Formula, Space group, Theory, Mean atomic volume [Å^3/atom], expt.
Li3YAs2, "P-3m1, No. 164", HSE06, 17.3, -
corundum-type In2O3, R-3c, HSE06, 12.7, volume 12.61 Å³/atom (diffraction)